First-principles data

## 3C-SiC in No. 216, (110) surface plane, 9.2 Å film with H-terminated surfaces
LDA results
E_vac − E_CBM: 3.31 eV

## chalcopyrite CuGaSe2 in I-42d, (110) surface, 7.9 Å film
LDA results
E_vac − E_CBM: 4.25 eV
lab value: CuGaSe2 (I-42d): electron affinity 4 eV

## 4H-SnS2 in No. 186, 2D sheet, 2 ML
PBE+D2 results
E_vac − E_CBM: 5.27 eV
lab value: SnS2 (P-3m1): electron affinity 4.16 eV (single crystal, 300 K, slight surface contamination, possible band bending, XPS and IPES)

## Zr4S4Te3Se, 2D sheet
HSE06 results
E_vac − E_CBM: 4.73 eV

## ordered Zr0.75Ti0.25Se2 in No. 25, 2D sheet, thickness 1 layer
LDA results
remark: doubtful
E_vac − E_CBM: 5.43 eV

## WMoS3Se in No. 8, 2D sheet, 2 ML
rev-vdW-DF2 results
remark: doubtful
E_vac − E_CBM: 4.76 eV

## GeSc2Se2Te2 in No. 44, (100) surface plane, thickness t = 8.4 Å
PBEsol results
E_vac − E_CBM: 4.14 eV

## Ga2Te5 in No. 87, (100) surface plane, thickness t = 7.9 Å
r2SCAN results
E_vac − E_CBM: 4.08 eV

## ordered Sn0.5Si0.5O2 in No. 31, (100) surface plane, thickness t = 8.9 Å
PBEsol+D3(BJ) results
E_vac − E_CBM: 5.88 eV

## ZnWO4 in No. 15, 2D sheet, thickness 1 layer
PBE+D3(BJ) results
E_vac − E_CBM: 4.08 eV

## YCoO3 in No. 167, (11-20) surface plane, thickness t = 7.9 Å
PBE results
E_vac − E_CBM: 4.86 eV

## TiSiC2 in No. 156, (11-20) surface plane, thickness t = 8.1 Å
PBEsol results
E_vac − E_CBM: 3.40 eV

## rhombohedral Bi2Se3 in No. 166, 2D sheet, 2 ML
LDA results
E_vac − E_CBM: 5.16 eV

## LaBiOSe2 in P4/nmm, (100) surface, 4.1 Å film
PBE+D3 results
E_vac − E_CBM: 4.27 eV

## Ba2CdAs2 in Cmc21, (100) surface, 4.6 Å film
PBEsol results
E_vac − E_CBM: 1.56 eV

## ordered Ge0.5Sn0.5O2 in No. 65, (100) surface plane, thickness t = 9.8 Å
HSE06@PBE results
E_vac − E_CBM: 7.17 eV

## Cu3BrI2 in No. 44, (100) surface plane, thickness t = 4.2 Å
PW91 results
E_vac − E_CBM: 2.33 eV

## BiSbTe3 in No. 10, 2D sheet, thickness 1 layer
PBE+D3(BJ) results
E_vac − E_CBM: 4.26 eV

## ordered AlP0.75As0.25 in No. 8, (010) surface plane, thickness t = 3.9 Å
PBE+D3(BJ) results
E_vac − E_CBM: 3.77 eV

## ordered Mg0.5Hg0.5Se in No. 160, (11-20) surface plane, thickness t = 4.3 Å
PBEsol results
E_vac − E_CBM: 3.91 eV

## InGaAlN3 in No. 8, (010) surface plane, thickness t = 14.7 Å
PBEsol results
E_vac − E_CBM: 4.05 eV

## AlTaO4 in No. 12, (001) surface plane, thickness t = 12.3 Å
HSE03 results
E_vac − E_CBM: 2.51 eV

## cinnabar-type CdTe, (10-10) surface plane, thickness t = 9.3 Å
PBE results
E_vac − E_CBM: 4.43 eV
lab value: CdTe (zinc blende, F-43m): electron affinity 4.3 eV

## PbSn3O4 in No. 38, 2D sheet, thickness 1 layer
HSE06@PBE results
remark: doubtful
E_vac − E_CBM: 1.89 eV

## cuprite (Cu2O), (111) surface plane, thickness t = 9.8 Å
PBE results
E_vac − E_CBM: 4.32 eV
lab value: Cu2O (cuprite, Pn-3m): electron affinity 3.2 eV

## InBP2 in No. 160, (11-20) surface plane, thickness t = 7.3 Å
r2SCAN results
E_vac − E_CBM: 4.37 eV

## ordered In0.5Ga0.5S in No. 160, 2D sheet, 3 ML
HSE06@PBE results
remark: doubtful
E_vac − E_CBM: 4.76 eV

## MnZn4Se5 in No. 160, (11-20) surface plane, thickness t = 4.1 Å
PBE results
E_vac − E_CBM: 4.13 eV

## BiSbSeTe2 in R3m, sheet, 1 layer
r2SCAN+D3(BJ) results
remark: doubtful
E_vac − E_CBM: 4.10 eV

## In3NP2 in No. 156, (11-20) surface plane, thickness t = 7.9 Å
r2SCAN+D4 results
E_vac − E_CBM: 4.43 eV

## SnO2 in No. 154, (0001) surface plane, thickness t = 8.4 Å
PBEsol results
E_vac − E_CBM: 5.62 eV
lab value: SnO2 (P42/mnm): electron affinity 4.8 eV

## Sn3MgO4, 2D sheet
HSE06@PBE results
remark: doubtful
E_vac − E_CBM: 1.87 eV